Simulation summary

1. copper gallium telluride (Pm, no. 6), (001) in-plane biaxial strain of -1.6%: rev-vdW-DF2 average volume per atom 25.5 Å^3/atom
2. CsCl-type PdCu: LDA average volume per atom 12.5 Å^3/atom; vs expt.: volume 13.34 Å³/atom (diffraction)
3. FeIr4 (C2/m, no. 12): GGA-PBEsol shortest Fe–neighbor distance in the first coordination shell 2.661 Å, longest Fe bond length in the first coordination shell 2.674 Å
4. Y7In2Se3 (C2/m), -1.5% biaxial strain in the (001) plane: GGA-PBEsol average volume per atom 25.8 Å^3/atom